AgCuAl3 (Cm), +1.6% uniaxial strain along [100] by LDA => calculated VBM–CBM gap 0.0 eV
ordered W0.75Mo0.25Si2 (P2/m, No. 10) by vdW-DF-cx => calculated VBM–CBM gap 0.0 eV
HgSiN2 (P3m1, No. 156), -1.2% (11-20) biaxial strain by GGA-PBEsol => calculated VBM–CBM gap 0.0 eV
BaFCl (P4/nmm, No. 129), +2.25% (001) biaxial strain by HSE06@PBE => calculated VBM–CBM gap 6.9 eV
4H-BaRuO3 (P63/mmc), -1.5% biaxial strain in the (0001) plane by GGA-PBEsol => calculated VBM–CBM gap 0.0 eV
AgAl3 (Cmmm, No. 65), +0.8% [010] uniaxial strain by GGA-PBEsol => calculated VBM–CBM gap 0.0 eV
SnSi2Ge3 (P3m1, No. 156), +1% [0001] uniaxial strain, lateral dimensions fixed by B3LYP => calculated VBM–CBM gap 1.0 eV
α-GaN, ε_biax = +3% in the (0001) plane, all other strains zero by HSE06@PBE => calculated VBM–CBM gap 2.7 eV [experiment: unstrained GaN (P63mc): band gap = 3.36 eV (bulk)]
4H-SiC by PBEsol0 => calculated VBM–CBM gap 3.9 eV [experiment: band gap = 3.26 eV (4H, 300 K)]
CoPd (Pm-3m, No. 221) by LDA => calculated VBM–CBM gap 0.0 eV [experiment: Pd0.5Co0.5 (alloy): band gap = 0 eV (metallic, no gap)]
PbSnO2, 2D sheet, isotropic in-plane strain of +1.6% by GGA-PBE => calculated VBM–CBM gap 2.3 eV
ordered Cd0.5Zn0.5O (P-4m2, No. 115), using the MgZnO2 cell parameters by HSE03 => calculated VBM–CBM gap 1.4 eV
NaTaO3 (R-3, No. 148) by HSE06@PBE => calculated VBM–CBM gap 6.6 eV [experiment: NaTaO3 (perovskite, Pnma): band gap = 4.0 eV (powder, solid-state synthesis at 850 °C)]
Cs2Al2SO3 (R-3m, No. 166) by PBE0@PBE => calculated VBM–CBM gap 5.4 eV
ZnV2O6 (C2) by PBE0 (remark: doubtful: this method may have relaxed the cell to another structure than the given one) => calculated VBM–CBM gap 4.8 eV [experiment: ZnV2O6 (C2/m): band gap = 2.09 eV (powder, diffuse reflectance)]
MgCdSTe (P3m1, No. 156) by HSE06 => calculated VBM–CBM gap 1.5 eV
Hf2ZrSe4Te2 (C2/m, No. 12), +3.6% (100) biaxial strain by PBE+D3(BJ) => calculated VBM–CBM gap 0.0 eV
Cs2Cd3N2S (P6/mmm, No. 191) by HSE06@PBE => calculated VBM–CBM gap 0.9 eV
KBBF (KBe2BO3F2), ε_biax = -2.25% in the (0001) plane, all other strains zero by LDA => calculated VBM–CBM gap 5.7 eV [experiment: unstrained KBe2BO3F2 (R32): optical gap = 8.45 eV (UV absorption edge)]
Sc2InGaAl2N6 (C2, No. 5) by GGA-PBEsol => calculated VBM–CBM gap 1.9 eV
Na6CdCl8 (Fm-3m) by GGA-PBEsol => calculated VBM–CBM gap 4.0 eV
Ag3Cu5O4 (Cm, No. 8), +3% (001) biaxial strain by HSE06+D3(BJ) => calculated VBM–CBM gap 1.4 eV
Mo3Cr3Si2 (R32, No. 155), -1.5% [0001] uniaxial strain by GGA-PBEsol => calculated VBM–CBM gap 0.0 eV
1T-SnSe2 (P-3m1, No. 164), -2% [1-100] uniaxial strain by HSE06@PBE => calculated VBM–CBM gap 0.8 eV [experiment: unstrained SnSe2 (P-3m1): band gap = 1.05 eV (approximate value)]
wurtzite AlSb (P63mc, No. 186) by HSE06@PBE => calculated VBM–CBM gap 1.6 eV [experiment: AlSb (F-43m): band gap = 1.62 eV (300 K)]
ordered WS1.5Se0.5 (P3m1, No. 156) by HSE06@PBE => calculated VBM–CBM gap 1.3 eV
NaLi2CuTiSe4 (P-42m, No. 111), external pressure of 1 GPa by HSE06 => calculated VBM–CBM gap 2.6 eV
wurtzite BN, +1.6% (11-20) biaxial strain by GGA-PBE => calculated VBM–CBM gap 5.2 eV [experiment: unstrained BN (hexagonal, P63/mmc): band gap = 6.4 eV (approximate)]
ScBa2TaO6 (Amm2, No. 38), using the ScPb2TaO6 cell parameters by GGA-PBEsol => calculated VBM–CBM gap 1.4 eV [experiment: unstrained ScBa2TaO6 (Fm-3m): band gap = 4.66 eV (powder, diffuse reflectance)]
α-Mg3Bi2 (P-3m1) by HSE06 (remark: doubtful: the step to a band edge, which was taken from another method's bands, may not hold here) => calculated VBM–CBM gap 0.0 eV [experiment: Mg3Bi2 (amorphous): optical gap = 0.26 eV (film, 85 K, as deposited, unannealed, optical absorption)]
ZrSiO4 (P2) by r2SCAN0 => calculated VBM–CBM gap 7.4 eV [experiment: ZrSiO4 (body-centred tetragonal, I41/amd): band gap = 6.5 eV (approximate)]
TaAs2 (C2/m, No. 12), +0.8% (010) biaxial strain by WC => calculated VBM–CBM gap 0.0 eV